Calculated properties

UO2Br (space group Cmcm), nanosheet, thickness 1 layer | TASK | ionization potential 6.18 eV
InAl2Sb3 (space group Cc), (010) surface, 13.3 Å film | r2SCAN+D3(BJ) | ionization potential 4.94 eV
CaSb2F12, neutral F vacancy (site 5 of 6) in a sheet, 30-atom cell | HISS (remark: doubtful) | ionization potential 9.23 eV
KCNSe(010) (space group P2_1/c), film 11.2 angstroms in thickness | DFT-HSE06 | ionization potential 6.03 eV
ZrS2Br2 (space group P-1), nanosheet, number of layers: 4 | r2SCAN+D3(BJ)-ATM | ionization potential 6.29 eV
LaZrSbO6(11-20) (space group P312), film 10.8 angstroms in thickness | DFT-r2SCAN | ionization potential 6.99 eV
cesium thallium antimonide (Cs2TlSb) (space group Imm2), (100) slab, film 11.5 angstroms in thickness | r2SCAN+D3(BJ)-ATM+SOC | ionization potential 2.10 eV
SrHN(110) (space group I4mm), film 10.6 angstroms in thickness | r2SCAN+SOC | ionization potential 2.37 eV
RbLi2YCl6 (space group R-3), (11-20) surface, 9.7 Å film | DFT-r2SCAN | ionization potential 7.50 eV
calcium stannate(11-20) (space group R-3), film 8.3 angstroms in thickness | DFT-HSE06 | ionization potential 7.27 eV [experiment: CaSnO3 (Pnma): ionisation energy = 8.305 eV (film, 12 nm, in situ UPS)]
Bi2Se2Te, S substituting for Se (3-fold site) in a sheet, 7.14% S | BLYP (remark: doubtful) | ionization potential 5.12 eV
LaCuO3 (space group P21/c), (001) surface, 12.5 Å film | r2SCAN+D4 | ionization potential 4.89 eV